Computed values

| formula | space group | system | functional | computed Eg (direct) [eV] | experiment |
|---|---|---|---|---|---|
| KAg11V4O16 | Pbca | on the r2SCAN structure | r2SCANh | 1.91 | - |
| Cs2PdSe8 | I41/acd, #142 | - | B3LYP | 2.53 | - |
| cubic BaSnO3 | Pm-3m, #221 | based on the r2SCAN crystal structure | TASK | 2.81 | smallest direct gap 3.1 eV (cubic perovskite, single crystal, optical transmission) |
| bytízite (Cu3SbSe3) | - | based on the r2SCAN crystal structure | DD-r2SCANH with spin-orbit coupling | 1.32 | - |
| CsGdZnTe3 | Cmcm, #63 | at the r2SCAN+rVV10 geometry | B3LYP | 2.57 | optical gap 2.13 eV (at an unstated temperature, by optical absorption, on a single crystal) |
| herzenbergite (SnS) | - | - | B3LYP | 2.67 | smallest direct gap 1.3 eV (orthorhombic, approximate) |
| TaCl4 | C2/m, #12 | - | HSE06 | 2.28 | - |
| Ba2YGaTe5 | Cmc21, #36 | - | HSE06, corrected for spin-orbit coupling | 0.88 | band gap 1.08 eV (powder, diffuse reflectance) |